First-principles data

AlTlPAs in Cc, no. 9 | WC | cell volume per atom: 24.7 A^3/atom
BiKSTe in R3m, no. 160 | DFT-HSE06 | calculated lowest direct band-gap energy E_dir: 2.112 eV
ZnCuAgSiS4 in I-4, no. 82 | HSE03+SOC (remark: without LO-TO splitting) | highest phonon wavenumber at q = 0 (without LO–TO splitting): 508 cm-1
Cd3BeSTe3 in P3m1, no. 156 | DFT-PBEsol | formation enthalpy: -0.28 eV atom⁻¹
YNiSiN in P4/nmm | DFT-PBEsol | elastic tensor component C33: 336.0 GPa | elastic tensor component C44: 102.1 GPa | Voigt-Reuss-Hill Poisson ratio ν_VRH: 0.287 | polycrystalline longitudinal sound velocity: 6.791 km s⁻¹ | shear sound speed (polycrystalline): 3.712 km s⁻¹ | ΘD (elastic): 520.2 K
Cu2Zn in Fd-3m, no. 227 | optPBE-vdW | electronic density of states near the Fermi level (within about 0.2 eV): 0.346 states/eV per atom
CuC2N3 in Cmcm, no. 63 | r2SCAN+D3(BJ) | cell volume per atom: 12.8 A^3/atom
Zr2Ti2PdPt3Si4 in Fmm2 | DFT-PBEsol | mh* (harmonic average over directions): 0.651 m_0 | Hill-averaged shear modulus GH: 68.24 GPa | VRH Young's modulus: 180.3 GPa | highest Γ-point phonon frequency of the simulation cell: 348.1 cm-1 | enthalpy of mixing ΔH_mix from the P-4m2 end members ZrTiPt2Si2 and ZrTiPd2Si2: 0.286 meV per atom | Voigt-Reuss-Hill Poisson ratio ν_VRH: 0.321
HfNbCu in P4/nmm | AM05 | formation enthalpy: -0.10 eV atom⁻¹
Ga7P5As2 in R3m | SevenNet-l3i5+D3(BJ) (machine-learned potential) | bulk elastic modulus: 74 GPa
PtIr3Mo4 in Fmm2, no. 42 | SevenNet-l3i5 (machine-learned potential) (remark: without LO-TO splitting) | highest phonon wavenumber at q = 0 (without LO–TO splitting): 197 cm-1
C49 HfSi2 in Cmcm | r2SCAN+SOC | cell volume per atom: 16.2 A^3/atom [measured: volume 16.23 Å³/atom (diffraction)]
alpha-GaAgO2 in R-3m, no. 166, (0001)-plane biaxial strain: -1% | DFT-r2SCAN | out-of-plane strain ε⊥ for the (0001) orientation: 0.355 %
Al2O3 in Cmc21, no. 36, +3% biaxial (001) strain at constant perpendicular cell length | PET-OMat-S (machine-learned potential) | strain energy: 21.14 meV per atom | mean in-plane stress (negative in compression): 7.949 GPa
vacancy-ordered double perovskite HfCs2Br6 | DFT-PBEsol | highest Γ-point phonon frequency of the simulation cell: 197.9 cm-1
cubic perovskite MoBaO3, (001)-plane biaxial strain: +2.4% | PBEsol+U (remark: doubtful) | strain energy: 13.24 meV per atom